Simulation summary

Crystal  Symmetry  System  experiment  Method  Remark  Result
In7AlP7As  Pm  -  -  r2SCAN  -  lattice constant a 7.192 Å; lattice constant b 4.152 Å; lattice constant c 13.78 Å; density 4.601 g/cm³; mean distance to the nearest neighbour 2.509 Å; β of the conventional cell 100.0 °
ZrSi5N8  I-4  -  -  PBEsol  doubtful: it includes the strain energy of another functional's geometry  formation energy -1.28 eV/atom
Ti3NiSi4  Pm  -  -  PET-OMat-S (machine-learned potential)  -  formation energy -0.54 eV/atom
W6ZnSiSe6  P-6  at 9 GPa  -  r2SCAN  -  density of states within about 0.4 eV of the Fermi level 0.269 states/eV per atom
NiFe  C2/m  +3% uniaxial strain parallel to [010]  -  PBE  -  longest distance from Fe to its first shell of neighbours 2.584 Å; mean transverse strain -0.879 %
Y2ScAlO6  P-6m2  under an applied pressure of 3 GPa  -  PBEsol  -  static dielectric constant 17.9
tetragonal PbTiO3  P4mm  +0.8% uniaxial strain along [110]  unstrained PbTiO3 (P4mm): volume 12.68 Å³/atom (298 K, diffraction)  AM05  doubtful: it relaxed to a cell whose proportions differ from the given one's by over 8%  volume 13.2 Å³/atom
Ca2AuAgSb4  P-4m2  fixed La2AuAgSb4 cell  -  PBEsol  -  mean distance to the nearest neighbour 2.998 Å; mean distance from the Ca site to its 12 nearest neighbours 3.358 Å
RuPdIr2Ge4  Pm  -  -  SevenNet-0 (machine-learned potential)  doubtful: it relaxed to a cell whose proportions differ from the given one's by over 8%  volume 16.1 Å³/atom
RhCuAl4  Cmmm  under an applied pressure of 15 GPa  -  SCAN  -  density of states within about 0.2 eV of the Fermi level 0.367 states/eV per atom
TiWGe  P-62m  at 12 GPa  -  PBE  -  density of states within about 0.2 eV of the Fermi level 0.860 states/eV per atom
Co4B3  C2/c  under an applied pressure of 5 GPa  -  r2SCAN  -  calculated band gap 0.00 eV